First-principles data

| compound | space group | system | method | remark | result | measured |
|---|---|---|---|---|---|---|
| ordered PbS$_{0.5}$Se$_{0.5}$ | C2/m | +3% biaxial strain in the (001) plane | mBJ | - | calculated band gap 0.87 eV | unstrained PbS0.5Se0.5 (alloy, Fm-3m): band gap 0.33 eV (300 K) |
| L12 PdCu$_{3}$ | - | -1% biaxial strain in the (001) plane | PBEsol | - | volume 12.1 Å³/atom | unstrained PdCu3 (Pm-3m): volume 12.56 Å³/atom (diffraction) |
| WSSe | P$\bar{3}$m1 | P-3m1 order with 10% unlike pairs | PBE0@PBE | - | calculated band gap 1.92 eV | WSSe (P3m1): optical gap 1.9 eV (film, 1 layer, 0 K, photoluminescence) |
| Co4SiGe3 | R3 | -1% biaxial strain in the (0001) plane | MACE-MPA-0 (machine-learned potential) | - | energy relative to the unstrained cell 2.812 meV/atom; mean in-plane stress, positive in tension -3.837 GPa | - |
| cesium gold sulfide Cs$_{4}$Au$_{6}$S$_{5}$ | P31m | +1% uniaxial strain along [0001] | PBEsol | without LO-TO splitting | highest zone-center phonon 356 cm-1 | - |
| Ti2NbN3 | I4/mmm | +1.2% biaxial strain in the (001) plane | PBEsol | - | calculated band gap 0.00 eV | - |
| ordered Mg$_{0.25}$Hg$_{0.25}$Zn$_{0.5}$O | P3m1 | +2.25% shear strain between [0001] and [1-100] | PET-OMAD-S (machine-learned potential) | - | energy relative to the unstrained cell 0.476 meV/atom; shear stress 0.507 GPa | - |
| cobalt iridium nickel silicide CoIr$_{2}$NiSi$_{4}$ | Pm | at 4 GPa | PBE | - | volume 13.1 Å³/atom | - |
| LiBO$_{2}$ | P3m1 | - | r2SCAN | - | calculated band gap 4.68 eV | LiBO2 (P21/c): optical gap 7.56 eV (vacuum-UV transmission cutoff) |
| NiMo | P4/mmm | - | PBE | without LO-TO splitting | highest zone-center phonon 235 cm-1 | - |
| awaruite (FeNi$_{3}$) | - | - | WC | - | magnetic moment 1.20 μB/atom | saturation moment per atom 1.2 μB (Cu3Au type, 0 K, ordered state) |
| MnNBr | P-6m2 | - | LDA+U | not the ground state | magnetic moment 1.33 μB/atom | - |
| ordered W$_{0.5}$Mo$_{0.5}$ | Cmmm | -1.2% biaxial strain in the (001) plane | MACE-MPA-0 (machine-learned potential) | - | energy relative to the unstrained cell 7.626 meV/atom; mean in-plane stress, positive in tension -6.604 GPa | - |
| Nb2WMoS6Se2 | - | sheet, -0.75% biaxial strain in its plane | LDA | - | density of states within about 0.2 eV of the Fermi level 0.531 states/eV per atom | - |
| GaB$_{4}$P$_{5}$ | Cm | +1.2% biaxial strain in the (001) plane | GFN1-xTB (tight binding) | - | hole mass (harmonic mean over directions) 0.227 m_e; energy relative to the unstrained cell 3.337 meV/atom; mean in-plane stress, positive in tension 3.139 GPa | - |
| CaSc$_{2}$Si$_{2}$O$_{8}$ | P$\bar{3}$c1 | -1.6% biaxial strain in the (0001) plane | rigid-ion Morse (force field) | - | energy relative to the unstrained cell 3.957 meV/atom; mean in-plane stress, positive in tension -2.661 GPa | - |